Simulation summary

L12 MnPt3 [#221]; PBE; cell length a 3.926 Å; D_calc 17.57 g cm⁻³; mean nearest-neighbour distance 2.776 Å [experimental value: a = 3.89 Å]
Hf2CoPt3Si4 [#115], (001) biaxial strain, ε = +3%; PBE; cell length a 4.021 Å; c lattice constant 9.798 Å; D_calc 11.67 g cm⁻³; mean nearest-neighbour distance 2.474 Å; shortest center-to-vertex distance in the Hf coordination polyhedron 3.038 Å; maximum first-shell Hf–neighbour separation r_max 3.256 Å
Si2As2O [#36], (100) biaxial strain, ε = -1.5%; PBEsol; cell length a 10.44 Å; lattice parameter b 6.217 Å; c lattice constant 5.927 Å; D_calc 3.834 g cm⁻³; mean nearest-neighbour distance 1.945 Å; shortest center-to-vertex distance in the O coordination polyhedron 1.674 Å
W3MoS8 [P-6m2], -1.5% biaxial strain in the (0001) plane; PBE+D3(BJ); cell length a 3.106 Å; c lattice constant 24.38 Å; D_calc 7.372 g cm⁻³; mean nearest-neighbour distance 2.396 Å; shortest center-to-vertex distance in the S coordination polyhedron 2.390 Å; maximum first-shell S–neighbour separation r_max 2.398 Å